Calculated properties

[PET-OMat-S (machine-learned potential)] CsCl-type SiRu, biaxially strained by +0.8% in the (001) plane: strain energy Es = 2.718 meV per atom, mean in-plane stress (negative in compression) = 4.284 GPa
[DFT (LDA)] stannite Cu₂HgSiTe₄ (space group #121), biaxially strained by -3.6% in the (001) plane (remark: without LO-TO splitting): highest phonon wavenumber at q = 0 (without LO–TO splitting) = 372 cm^-1
[DFT (PBE)] KScNb2O6 (space group P4/mmm): cell volume per atom = 13 A^3/atom
[DFT (PBE)] HfVMn (space group Imma), -1% uniaxial strain along [001]: d_max from Hf to its first coordination shell = 3.098 Å, mean transverse strain ε_trans = 0.368 %
[PBE+D3(BJ)] MgBrI (space group P3m1), -0.8% uniaxial strain along [11-20]: cell volume per atom = 30 A^3/atom
[DFT (PBE)] SbInSeTe₂, sheet (remark: doubtful): electron affinity (EA) = 4.3 eV
[PBE+D3] rhombohedral Hg₂PCl (space group #160): near-Fermi-level density of states (DOS, window half-width ≈ 0.2 eV) = 0.158 states/eV per atom, ⟨vF⟩ = 3.663 10⁵ m/s
[rev-vdW-DF2] trigonal GeSi₃C₃Sn (space group #156), at a pressure of 4 GPa: relative change in volume ΔV/V0 = -3.336 %
[DFT (PBE)] orthorhombic BaCaZr₂O₆ (space group #25): cell volume per atom = 15 A^3/atom
[MEAM (force field)] trigonal MnCo₂ (space group #164), at a pressure of 5 GPa: minimum optical phonon frequency ω_min at the Γ point (imaginary modes negative) = 111.7 cm^-1
[DFT (PBEsol)] orthorhombic IrNiGeSi (space group #31): volumetric mass density = 10.62 g/cm³, mean nearest-neighbour distance = 2.362 Å, a = 3.500 Å, b = 5.288 Å, c-axis lattice parameter = 5.940 Å, mean Ir-site bond distance (CN = 10) = 2.594 Å
[DFT (PBEsol)] hexagonal IrAgGa₆ (space group #187), at a pressure of 6 GPa: relative change in volume ΔV/V0 = -5.577 %
[DFT (PBEsol)] orthorhombic Ni₃Ag₃GaBi (space group #25), at a pressure of 5 GPa: cell volume per atom = 15 A^3/atom
[DFT (PBEsol)] ceria (ceric oxide), biaxially strained by -0.5% in the (001) plane: volumetric mass density = 7.320 g/cm³, mean nearest-neighbour distance = 2.332 Å, shortest bond length from O to its first coordination sphere = 2.332 Å, d_max from O to its first coordination shell = 2.332 Å, relative change in the (001) interplanar spacing = 0.312 %; vs observed: unstrained CeO2 (Fm-3m): density = 7132 kg/m³ (296 K)
[PBE+D3(BJ)] rhombohedral GeCrTe₃ (space group #148), biaxially strained by +2% in the (0001) plane: a = 6.956 Å, c-axis lattice parameter = 19.24 Å, volumetric mass density = 6.271 g/cm³, mean nearest-neighbour distance = 2.607 Å, shortest bond length from Te to its first coordination sphere = 2.626 Å, d_max from Te to its first coordination shell = 2.755 Å; vs observed: unstrained GeCrTe3 (trigonal, R-3): density = 6.091 g/cm³ (293 K, calculated from X-ray cell); unstrained GeCrTe3 (R-3): a = 6.817, c = 20.532 Å (polycrystal, X-ray diffraction)
[DFT (PBEsol)] tetragonal TaNb₂VO₁₀ (space group #81), biaxially strained by -3.6% in the (001) plane (remark: doubtful): harmonic mean of the directional hole effective masses = 1.773 m0
[DFT (LDA)] monoclinic Ag₂In₂SSe₃ (space group #5): mean Ag-site bond distance (CN = 4) = 2.550 Å
[AM05+U] monoclinic Ba₃SrCo₄O₁₂ (space group #6), AFM, alternating (001) planes: magnetization M = 0.0 Bohr magnetons per atom
[PBE+D3(BJ)] orthorhombic W₃MoS₈ (space group #44), biaxially strained by -1% in the (010) plane: a = 3.121 Å, b = 24.31 Å, c-axis lattice parameter = 5.406 Å, volumetric mass density = 7.319 g/cm³, mean nearest-neighbour distance = 2.398 Å, shortest bond length from Mo to its first coordination sphere = 2.395 Å
[DFT (LDA)] hexagonal zirconium(III) nitride (space group #194), +1% uniaxial deformation along [0001] (remark: doubtful): ⟨vF⟩ = 4.725 10⁵ m/s
[SevenNet-l3i5 (machine-learned potential)] monoclinic zirconium(IV) oxide: energy difference ΔE with respect to the Pbcn phase = -54.99 meV per atom
[PET-OMat-S (machine-learned potential)] cubic tantalum(IV) telluride (space group #205): cell volume per atom = 27 A^3/atom; vs observed: TaTe2 (C2/m): volume = 26.32 Å³/atom (diffraction)
[WC] orthorhombic CrZn₂Te₃ (space group #44), at a pressure of 6 GPa: magnetization M = 0.7 Bohr magnetons per atom
[GFN1-xTB (tight binding)] cubic Al₄PAs₃ (space group #215), -2% uniaxial deformation along [001]: cell volume per atom = 21 A^3/atom
[HSE06@PBE] MgSnO2 (space group Pm): calculated direct gap Eg,dir = 2.586 eV
[DFT (PBEsol)] AlB2-type erbium disilicide, -1% uniaxial deformation along [0001]: a = 4.031 Å, c-axis lattice parameter = 3.765 Å, volumetric mass density = 7.001 g/cm³, mean nearest-neighbour distance = 2.549 Å, shortest bond length from Si to its first coordination sphere = 2.327 Å, d_max from Si to its first coordination shell = 2.327 Å; vs observed: unstrained ErSi2 (AlB2 type, P6/mmm): a = 3.799, c = 4.089 Å; unstrained ErSi2 (P6/mmm): density = 7.257 g/cm³ (X-ray)
[DFT (PBE)] rhombohedral Na₂SnMoO₆ (space group #148): enthalpy of formation = -1.8 eV per atom
[PET-OMat-S (machine-learned potential)] tetragonal MoCSi (space group #107), biaxially strained by -0.8% in the (001) plane: minimum optical phonon frequency ω_min at the Γ point (imaginary modes negative) = 199.7 cm^-1
[hybrid DFT (HSE06)] zinc-blende mercury(II) telluride, at a pressure of 1 GPa: calculated VBM–CBM gap = 0.0 eV; vs observed: HgTe (zincblende, F-43m) at ambient pressure: band gap = 0.0 eV (298 K, zero-gap, direct)
[DFT (LDA)] rhombohedral LaLuAl₂O₆ (space group #155): calculated VBM–CBM gap = 4.8 eV
[AM05+U] orthorhombic Ba₂SrTi₃O₉ (space group #65) (remark: doubtful): harmonic mean of the directional hole effective masses = 1.095 m0
[PW91] rhombohedral Hf₂ZrNb₂N₅ (space group #166): calculated VBM–CBM gap = 0.0 eV